First-principles data

PBEsol gives yttrium aluminum oxide (YAlO3) [Pnma] a shear modulus (isotropic average) of 118 GPa, a polycrystalline Young's modulus E of 297 GPa, a ν_iso of 0.256, an elastic stiffness constant C11 of 307 GPa, an elastic stiffness constant C12 of 134 GPa and an elastic stiffness constant C13 of 132 GPa. r²SCAN+D3, Reuss's bound, as under hydrostatic pressure predicts that CsH2PO4 [P21/m] has a bulk modulus B of 24 GPa. PBE0 gives gallium niobium sulfide (GaNb4S8) [F-43m] a calculated bandgap of 0.0 eV. In experiments on it, the band gap is 0.13 eV (cubic lacunar spinel, single crystal, 300 K, infrared reflectivity). r²SCAN0 gives hexagonal LuMnO3 [P6_3cm] a calculated direct band gap of 3.81 eV. When LuMnO3 (P63cm) is measured, the smallest direct gap is 1.5 eV (film, direct Tauc plot). PBE0 predicts that lithium barium gallium selenide (LiBa4Ga5Se12) [P-42_1c] (geometry optimized at the r²SCAN+rVV10 level) has a calculated direct band gap of 3.60 eV. B3LYP gives zinc-blende BAs a zone-center TO phonon frequency of 695 cm-1. In the lab, it shows a zone-centre TO phonon of 704 cm⁻¹ (zincblende, 11B-dominated mode in natural-isotope BAs, no LO-TO splitting observed, Raman spectroscopy). HSE06 predicts that SbSeI [Pnma] has a V/N of 34 Å3/atom. In experiments on it, the volume is 31.15 Å³/atom (diffraction). vdW-DF3-opt2 gives Heusler Ni2HfAl [Fm-3m] a net magnetization of 0.0 μB per atom.